Simulation summary

- NaNbTe2 (P63/mmc): r²SCAN+rVV10 net spin moment 0.00 μ_B/atom
- YTiO2N (Cc): DFT-r2SCAN net spin moment 0.00 μ_B/atom
- ScAg2Al (Fm-3m): DFT-PBE net spin moment 0.00 μ_B/atom
- EuMg2Sb2 (P-3m1): r²SCAN+rVV10 (remark: the magnetic order is undecided) net spin moment 0.00 μ_B/atom; vs experiment: saturation moment per atom = 1.4 μB (trigonal CaAl2Si2-type, single crystal, in a saturating field, 1.8 K, isothermal magnetization up to 5.5 T)
- LuCu3S3 (R-3): DFT-r2SCAN net spin moment 0.00 μ_B/atom
- Cs2HfO3 (Cmce): DFT-HSE06 net spin moment 0.00 μ_B/atom
- K2Cu10S7 (C2): DFT-r2SCAN net spin moment 0.00 μ_B/atom
- uranium dialuminide (Fd-3m): DFT-r2SCAN net spin moment 0.00 μ_B/atom
- TlCd2Cl7 (R-3m): r²SCAN+rVV10 net spin moment 0.00 μ_B/atom
- ErCo2Si2 (I4/mmm): DFT-r2SCAN (remark: 4f moments left out) net spin moment 0.00 μ_B/atom
- Au2ZrBr6 (C2/m): r²SCAN+rVV10 net spin moment 0.00 μ_B/atom
- dibarium silicide (Pnma): DFT-r2SCAN net spin moment 0.00 μ_B/atom
- CaYbNi4 (F-43m): r²SCAN+rVV10 net spin moment 0.17 μ_B/atom
- MnFeP2 (Pmn21): DFT-r2SCAN (remark: the magnetic order is undecided) net spin moment 0.26 μ_B/atom
- SnICl (P63mc): DFT-r2SCAN net spin moment 0.00 μ_B/atom
- beryllium silicate (I-42d): DFT-PBEsol net spin moment 0.00 μ_B/atom
- zinc-blende beryllium polonide: r²SCAN+rVV10 net spin moment 0.00 μ_B/atom
- CsRb3Zn2O4 (Cm): DFT-r2SCAN net spin moment 0.00 μ_B/atom
- AgTe3 (P4/mmm): r²SCAN+rVV10 net spin moment 0.00 μ_B/atom
- Zr2Ir9Pt4Al5 (P4/mmm): DFT-r2SCAN net spin moment 0.00 μ_B/atom
- YbPtZn (Pnma): DFT-r2SCAN net spin moment 0.00 μ_B/atom
- TaON (P213): DFT-r2SCAN net spin moment 0.00 μ_B/atom
- Ni3RhAs8 (P2/m): DFT-r2SCAN net spin moment 0.00 μ_B/atom
- TaOI2 (C2/m): HSE06+D3 net spin moment 0.00 μ_B/atom